Calculated properties

PBEsol run on Cu3PSb [P-6m2], at 5 GPa (remark: doubtful: the k-mesh, or the interpolation on it, may be too coarse) finished: N(E) within ~0.2 eV of E_F = 0.603 states/eV per atom
r²SCAN+rVV10 run on BiVSe4 [#8], at p = 2 GPa finished: N(E) within ~0.2 eV of E_F = 0.482 states/eV per atom, spin polarization near the Fermi level = 4.85 %, highest spin moment of any atom = 1.052 μ_B
LDA run on CsCl-type TiFe, +2.4% (001) biaxial strain (remark: doubtful) finished: N(E) within ~0.2 eV of E_F = 0.356 states/eV per atom
r²SCAN+rVV10 run on WHfSe2Te2 [#187] finished: N(E) within ~0.2 eV of E_F = 0.267 states/eV per atom
r²SCAN+rVV10 run on Fe2SSe [#129] (remark: doubtful) finished: N(E) within ~0.2 eV of E_F = 0.615 states/eV per atom
PBE run on BaCoCO2 [#123], using the SrCoCO2 cell parameters finished: N(E) within ~0.2 eV of E_F = 0.681 states/eV per atom, spin polarization near the Fermi level = -35.41 %, highest spin moment of any atom = 0.736 μ_B
BLYP run on VNbCN [#160] finished: N(E) within ~0.2 eV of E_F = 0.448 states/eV per atom, ⟨v_F⟩ = 4.365 10⁵ m/s
PBE run on Hf4WSi5 [#166], at p = 12 GPa finished: N(E) within ~0.2 eV of E_F = 0.310 states/eV per atom
PW91 run on SnSiGe2 [#160], -1% (10-10) biaxial strain finished: N(E) within ~0.2 eV of E_F = 0.041 states/eV per atom
PBEsol run on B2 ScAg [#221] finished: N(E) within ~0.2 eV of E_F = 0.841 states/eV per atom, ⟨v_F⟩ = 4.430 10⁵ m/s, temperature of fusion (T_fus) = 1517 K; vs measured: melting point 1503 K (B2)
WC run on δ-Ni5Ga3 finished: N(E) within ~0.2 eV of E_F = 0.499 states/eV per atom
PBEsol run on WC-type WN finished: N(E) within ~0.2 eV of E_F = 0.501 states/eV per atom, G_VRH = 183.7 GPa, modulus of elasticity (Hill average) = 478.9 GPa, C11 = 693.9 GPa, C12 = 204.6 GPa, C13 = 280.6 GPa; vs measured: WN (phase not stated): Young's modulus 390 GPa (single crystal)
SCAN run on NbOsO4 [#65], uniaxial strain ε = +2% along [100] finished: N(E) within ~0.2 eV of E_F = 0.426 states/eV per atom
AM05 run on γ-TiAl [P4/mmm] finished: N(E) within ~0.2 eV of E_F = 0.896 states/eV per atom, ⟨v_F⟩ = 3.714 10⁵ m/s, total-energy difference E − E_P-6m2 = -159.2 meV/atom
PBE run on ZrTiFe2H2 [Amm2] finished: N(E) within ~0.2 eV of E_F = 0.765 states/eV per atom, spin polarization near the Fermi level = -17.26 %, highest spin moment of any atom = 0.326 μ_B
WC run on L10 NiFe [#123], +1.5% (100) biaxial strain finished: N(E) within ~0.2 eV of E_F = 0.652 states/eV per atom, ⟨v_F⟩ = 4.531 10⁵ m/s, spin polarization near the Fermi level = -29.37 %, highest spin moment of any atom = 2.557 μ_B; vs measured: unstrained NiFe (alloy, Fm-3m): ordered moment 2.6 μB (for Fe, neutron diffuse scattering)